Computed values

Experimentally, BaPt (P63/mmc) has a volume of 30.01 Å³/atom (293 K, diffraction). We ran HSE06 hybrid DFT on cubic BaPt (space group Fm-3m, cubic) and found that its mean atomic volume is 33.1 A^3/atom. When BeAl2GeO6 (space group Pnma) is calculated with r2SCAN meta-GGA, the mean atomic volume is 8.5 A^3/atom. Experiment gives Pd5B2 (C2/c) a volume of 12.26 Å³/atom (diffraction). We ran r2SCAN meta-GGA on monoclinic Pd5B2 (space group C2/c, monoclinic) and found that its mean atomic volume is 12.4 A^3/atom. We ran r2SCAN meta-GGA on cubic Ti7MnFe16Si8 (space group Fm-3m, cubic) and found that its mean atomic volume is 11.2 A^3/atom. When spinel AgIn5S8 is calculated with r2SCAN meta-GGA, the mean atomic volume is 23.0 A^3/atom. We ran r2SCAN meta-GGA on orthorhombic Au5Si3 (space group Pnc2, orthorhombic) and found that its mean atomic volume is 18.4 A^3/atom. We ran r2SCAN+rVV10 on monoclinic Mo2C8O2NCl4 (space group P2/m, monoclinic) and found that its mean atomic volume is 14.0 A^3/atom. When monoclinic Cs2AgIn3Te6 (space group C2/c, monoclinic) is calculated with r2SCANh, the mean atomic volume is 40.8 A^3/atom.